DFT results

rhombohedral RhV$_{2}$C (R3m, #160) by DFT-r2SCAN -> mean atomic volume 11 Å^3/atom
orthorhombic BiPtCuS$_{3}$ (P2$_{1}$2$_{1}$2$_{1}$, #19) by DFT-HSE06 -> computed largest energy gap near the Fermi level 1.317 eV, computed HOMO-LUMO gap 1.317 eV
orthorhombic Sc$_{4}$As$_{3}$Se (Cmmm, #65), iodine at the selenium position (I$_{Se}$), 1 in 4 by r2SCAN+D3(BJ)-ATM -> density of states within about 0.4 eV of the Fermi energy 0.306 states/eV per atom
CaCu2Zn2 (I4/mmm), (100) surface, 6.2 Å film by DFT-PBEsol -> γ$_{surf}$ 1.0 J/m²
rhombohedral NbCrCN(11$\bar{2}$0) (R3m, #160), 6.1 Å film by HSE12s -> computed E$_{gap}$ 0.0 eV
tetragonal WOI$_{3}$ (P4$_{2}$/mnm, #136), neutral interstitial copper (Cu$_{i}$), 40-atom cell by DFT-r2SCAN -> largest on-site spin moment 0.601 μB
orthorhombic ordered Pb$_{2}$SnSTe$_{0.5}$Se$_{1.5}$ (Amm2, #38) by DFT-PBEsol -> formation energy per atom -0.4 eV per atom
orthorhombic Ga$_{3}$NPAs(010) (Imm2, #44), 3.7 Å film by HSEsol -> electron affinity 3.8 eV
tetragonal InNi$_{2}$Zr$_{2}$Sb (I$\bar{4}$2d, #122) by PET-OMat-S (machine-learned potential) -> formation energy per atom -0.6 eV per atom
tetragonal Cu$_{3}$IrMg$_{4}$ (P4/mmm, #123), neutral copper-on-iridium antisite defect (Cu$_{Ir}$), 32-atom cell, from the pure elements by PET-OMat-S (machine-learned potential) -> E$_{f}$ 0.7 eV
tetragonal InAlMg$_{6}$Sr (P4mm, #99) by DFT-r2SCAN -> incompressibility 40 GPa
orthorhombic CuAg$_{5}$Au$_{6}$ (Immm, #71), neutral gold vacancy (V$_{Au}$) (next to 6 Ag, 4 Au and 2 Cu), 36-atom cell by DFT-r2SCAN -> density of states within about 0.4 eV of the Fermi energy 0.261 states/eV per atom
orthorhombic zinc telluride(010) (Pmmn, #59), 13.2 Å film by DFT-HSE06 -> γ$_{surf}$ 0.1 J/m² [lab value: ZnTe (F-43m): surface energy = 0.56 J/m² ((110) face, fracture energy, fracture experiments)]
orthorhombic NiVGe(010) (Pnma, #62), 3.6 Å film by DFT-HSE06 -> workfunction 4.5 eV
cubic VCsF$_{3}$ by DD-r2SCANH -> computed largest energy gap near the Fermi level 7.109 eV, computed HOMO-LUMO gap 7.109 eV, largest on-site spin moment 2.513 μB
K2Sb2SeTe3 (P1), neutral H interstitial, 32-atom cell, from the pure elements by r2SCAN+rVV10 -> E$_{f}$ 1.1 eV
rhombohedral AuPd$_{2}$RhBa$_{6}$ (R3, #146), neutral palladium vacancy (V$_{Pd}$) (next to 6 Ba and 1 Rh), 30-atom cell, from the pure elements by DFT-HSE06 (remark: doubtful: it includes the strain energy of another functional's geometry) -> E$_{f}$ 0.9 eV
monoclinic NiPd$_{2}$VGe$_{2}$(001) (P2$_{1}$/m, #11), 7.2 Å film by DFT-r2SCAN -> density of states within about 0.2 eV of the Fermi energy 0.410 states/eV per atom, spin polarisation of the electronic states near the Fermi level 7.19 %, largest on-site spin moment 2.299 μB
cubic PuGe$_{3}$ (Pm$\bar{3}$m, #221) by HISS (remark: not the ground state) -> computed E$_{gap}$ 0.0 eV
TlF3 (Pnma), (010) surface, 10.6 Å film by DFT-HSE06 -> mean distance to the closest neighbouring atom 2.173 Å, vertical distance between the film's topmost and bottommost nuclei 9.628 Å, minimum distance between any two atoms 2.119 Å
monoclinic ordered Hf$_{0.5}$Zr$_{0.5}$STe (Cm, #8), freestanding sheet, 2 layers by r2SCAN+D3(BJ)-ATM+SOC -> electron affinity 5.0 eV
hexagonal AlV$_{4}$MgC$_{2}$(11$\bar{2}$0) (P$\bar{6}$m2, #187), 4.4 Å film by PET-OMat-S (machine-learned potential) -> γ$_{surf}$ 2.4 J/m²
V2Se3 (P-1), (100) surface, 12.3 Å film by DFT-PBEsol (remark: not the ground state; doubtful) -> magnetization M 0.2 μ_B/atom
trigonal InAg$_{3}$Mg$_{2}$ (P$\bar{3}$m1, #164) by DFT (LDA) (remark: doubtful: it includes the strain energy of another functional's geometry) -> formation energy per atom -0.2 eV per atom
rhombohedral YLaPS (R3m, #160) by DFT-PBEsol -> single-crystal elastic constant C13 66.33 GPa, single-crystal elastic constant C33 134.5 GPa, single-crystal elastic constant C44 74.97 GPa, Poisson's ratio from the Hill-averaged bulk and shear moduli 0.252, polycrystalline longitudinal sound velocity 5.556 km/s, aggregate shear-wave velocity V$_{S}$ 3.199 km/s
hexagonal GaTi$_{3}$N$_{2}$ (P6$_{3}$/mmc, #194), neutral gallium vacancy (V$_{Ga}$), 48-atom cell, from the pure elements by r2SCAN+rVV10 -> E$_{f}$ 3.1 eV
Zn2WCu12 (C2/m) by DFT-r2SCAN -> magnetization M 0.1 μ_B/atom
CsRbCaCl4 (I4mm), (100) surface, 8.0 Å film by DFT-HSE06 -> computed E$_{gap}$ 5.6 eV
monoclinic Ba$_{5}$B$_{4}$O$_{10}$F$_{2}$ (C2/c, #15), silicon at the boron position (Si$_{B}$) (site 2 of 2), 1 in 8 by DFT-HSE06 -> computed largest energy gap near the Fermi level 2.639 eV, computed HOMO-LUMO gap 2.639 eV, total spin magnetic moment of the cell 1 μB, largest on-site spin moment 0.087 μB
monoclinic ordered ZnS$_{0.375}$Se$_{0.5}$Te$_{0.125}$ (Pm, #6), neutral selenium self-interstitial (Se$_{i}$), 32-atom cell by M08-SO -> computed largest energy gap near the Fermi level 3.804 eV, computed HOMO-LUMO gap 3.804 eV
trigonal ordered Cd$_{0.5}$Hg$_{0.5}$S$_{0.5}$Se$_{0.5}$ (P3m1, #156), phosphorus at the sulfur position (P$_{S}$) (next to 4 Cd), 1 in 9 by r2SCAN+rVV10 -> substitution energy 2.6 eV
NaO (P-6m2) by DFT-PBEsol -> mean atomic volume 13 Å^3/atom [lab value: NaO (P-62m): volume = 12.48 Å³/atom (diffraction)]